B4 zinc oxide, at a pressure of 7.5 GPa by Tersoff (force field) -> volume 11 Å³ per atom [expt.: ZnO (P63mc) at ambient pressure: volume = 11.90 Å³/atom (298 K, diffraction)]
rock-salt rubidium chloride (space group Fm-3m) by DFT-PBEsol -> Poisson's ratio (Hill average) 0.284, longitudinal speed of sound in a polycrystal 3.120 km/s, transverse speed of sound in a polycrystal 1.713 km/s, elastic Debye temperature 173.8 K [expt.: Poisson's ratio = 0.268 (298.15 K), longitudinal speed of sound = 3.074 km/s (rock salt, 298 K, Hill average of single-crystal elastic constants, ultrasonic pulse), transverse speed of sound = 1.657 km/s (NaCl structure, polycrystal, derived from elastic constants and density, VRH average), Debye temperature = 165 K (calorimetric, limit T to 0 K)]
rhombohedral sodium (space group R-3m) by DFT (LDA) -> density of states within about 0.4 eV of the Fermi level 0.473 states/eV per atom
Na2LiSb (space group P63mc) by DFT-PBEsol (remark: doubtful) -> static permittivity 16
TaNb (space group P4/nmm) by DFT (r2SCAN) (remark: without LO-TO splitting) -> top optical phonon 212 cm⁻¹
L12 MgAg3 (space group Pm-3m), -1.6% biaxial strain in the (001) plane by DFT-PBEsol -> resistivity at 300 K 3 μΩ cm
antifluorite sodium selenide (space group Fm-3m), +1% (111) biaxial strain, out-of-plane dimension fixed by PBE+D3(BJ) -> energy relative to the unstrained cell 0.423 meV/atom, mean in-plane stress, positive in tension 0.641 GPa
cristobalite-type BPO4 (space group I-4) by DFT-PBEsol (remark: doubtful) -> thermal expansion coefficient along the c axis at 300 K -2.405 10⁻⁶/K [expt.: linear thermal expansion coefficient = 2.1 10⁻⁶/K (low-cristobalite type, along c, 298 to 1173 K, powder XRD)]